Computed values

Compound; Space group; Case; lab value; Theory; Result
MoNbSi6W; I4mm, #107; -; -; DFT-PBE; "length of lattice vector a 3.239 Å; c-axis lattice parameter 24.01 Å"
NaFeF3 (sodium iron trifluoride); Cmcm, #63; -; a = 3.138, b = 10.209, c = 7.459 Å (300 K, diffraction, on the paper's own axes); DFT-PBE; "length of lattice vector a 3.151 Å; b 10.44 Å; c-axis lattice parameter 7.470 Å; calculated density 3.673 g/cm^3; mean nearest-neighbour distance 2.140 Å; closest atom–atom distance 2.062 Å"
Al2O3 (aluminium oxide); R3m, #160; -; Al2O3 (phase not stated): density = 3.96 g/cm³ (298 K, fiber); DFT-r2SCAN; "length of lattice vector a 3.002 Å; c-axis lattice parameter 17.32 Å; calculated density 3.756 g/cm^3; mean nearest-neighbour distance 1.863 Å; closest atom–atom distance 1.734 Å"
Cu2CoSnS4; I-42m; Cr substituting for Co, 1 in 4; -; DFT-r2SCAN; "length of lattice vector a 5.400 Å; c-axis lattice parameter 10.73 Å; avg. dopant–NN distance (4 neighbors) 2.367 Å; ΔV/V (per-atom volumes) 1.040 %"
Cu2Se (cuprous selenide); Cmcm, #63; point defect As_Se, x_As = 6.25%; -; DFT-r2SCAN; "length of lattice vector a 4.003 Å; b 7.465 Å; c-axis lattice parameter 7.149 Å; avg. dopant–NN distance (5 neighbors) 2.326 Å; ΔV/V (per-atom volumes) -0.145 %"
Mg2P2Sn; P-4m2, #115; -; -; DFT-PBE; "length of lattice vector a 3.770 Å; c-axis lattice parameter 7.537 Å; calculated density 3.554 g/cm^3; mean nearest-neighbour distance 2.698 Å; average distance between Sn and its 4 nearest neighbours 2.860 Å"
Nb2P3Ta; Fdd2, #43; point defect Zr_Ta, x_Zr = 25%; -; DFT-r2SCAN; "length of lattice vector a 4.733 Å; b 14.19 Å; c-axis lattice parameter 11.51 Å; avg. dopant–NN distance (6 neighbors) 2.600 Å; ΔV/V (per-atom volumes) 1.529 %"
Ca5Sr; C2/m, #12; -; -; DFT-PBE; "length of lattice vector a 6.865 Å; b 11.92 Å; c-axis lattice parameter 6.852 Å"